Calculated properties

trigonal ordered GaSe0.75S0.25 (space group P3m1), +2.4% [11-20]/[0001] shear strain; HSE06@PBE; calculated band gap E_g 1.74 eV
InP; PBEsol (remark: without LO-TO splitting); maximum zone-center phonon frequency (no LO-TO splitting) 296 cm⁻¹; vs lab value: highest zone-centre phonon 306.9 cm⁻¹ (zinc blende (B3), confocal micro-Raman)
trigonal MoTa3Co8 (space group P3m1); MACE-MPA-0 (machine-learned potential); G_VRH 77.85 GPa; Hill-averaged Young's modulus 209.0 GPa; elastic constant C11 338.6 GPa; elastic constant C12 166.9 GPa; elastic constant C13 162.0 GPa; elastic constant C33 330.3 GPa
Ba2FeNbO6 (space group P4/mmm), -3% biaxial strain in the (001) plane; CHGNet 0.3.0 (machine-learned potential); energy relative to the unstrained structure 22.67 meV per atom; avg. in-plane stress (+ = tension) -9.356 GPa
VS2 (space group Pa-3), +1% biaxial strain in the (001) plane; revPBE; net magnetization 0.51 μ_B/atom
CsCl-type RuAl, (001)-plane biaxial strain: +2%; r²SCAN+rVV10; N(E) within ~0.2 eV of E_F 0.763 states/eV per atom; mean Fermi velocity ⟨v_F⟩ 5.729 10⁵ m/s
Co2Hg3Cd (space group Cmmm); PBE; ΔH_f 0.26 eV per atom
monoclinic CrPtS4 (space group P2/m), uniaxial [001] strain of -1.5%; rev-vdW-DF2; lattice constant a 5.033 Å; unit-cell edge length b 3.513 Å; length of lattice vector c 5.903 Å; mass per unit volume 5.973 g/cm^3; mean NN distance 2.365 Å; shortest center-to-vertex distance in the S coordination polyhedron 2.351 Å
spinel MgCr2S4; MACE-MPA-0 (machine-learned potential) (remark: without LO-TO splitting); maximum zone-center phonon frequency (no LO-TO splitting) 354 cm⁻¹
hexagonal IrRh2Co9 (space group P-62m), (0001)-plane biaxial strain: +1.5%; LDA; net magnetization 1.30 μ_B/atom
Si2CGe (space group P-4m2), +2% biaxial strain in the (001) plane, other dimensions held; GFN1-xTB (tight binding); wavenumber of the lowest-lying optical phonon at the Brillouin zone centre (negative if imaginary) 159.5 cm⁻¹
tetragonal MgNb2O6 (space group P42/mnm); PBE; ΔH_f -2.75 eV per atom; vs lab value: MgNb2O6 (Pbcn): formation enthalpy -2576 kJ/mol, or -2.966 eV/atom (powder, DSC heat of reaction of MgO with Nb2O5)